{"formula": "rutile NbO2", "case": "external pressure of 2.5 GPa", "xc": "PET-OMat-S (machine-learned potential)", "volume [Å^3/atom]": 12.2, "experimental value": "NbO2 (I41/a) at ambient pressure: volume = 11.71 Å³/atom (diffraction)"}
{"formula": "Li2PtO3", "sg": "C2/m", "xc": "r2SCAN+D3(BJ)", "volume [Å^3/atom]": 9.1}
{"formula": "Cu3AgCo", "sg": "R3m", "xc": "hybrid DFT (HSE06)", "volume [Å^3/atom]": 13.5}
{"formula": "PbCo2Ge2", "sg": "P-3m1", "xc": "SCAN+rVV10", "volume [Å^3/atom]": 15.7}
{"formula": "PbPdBaSi2", "sg": "I4mm", "xc": "hybrid DFT (HSE06)", "volume [Å^3/atom]": 23.1}
{"formula": "Al4InPAs4", "sg": "R3m", "xc": "GFN1-xTB (tight binding)", "volume [Å^3/atom]": 22.5}
{"formula": "Ti4IrCu3", "sg": "P4mm", "xc": "MACE-MPA-0 (machine-learned potential)", "volume [Å^3/atom]": 14.7}
{"formula": "Ru3NbTa", "sg": "Cmcm", "xc": "MS-PBEl", "volume [Å^3/atom]": 15.5}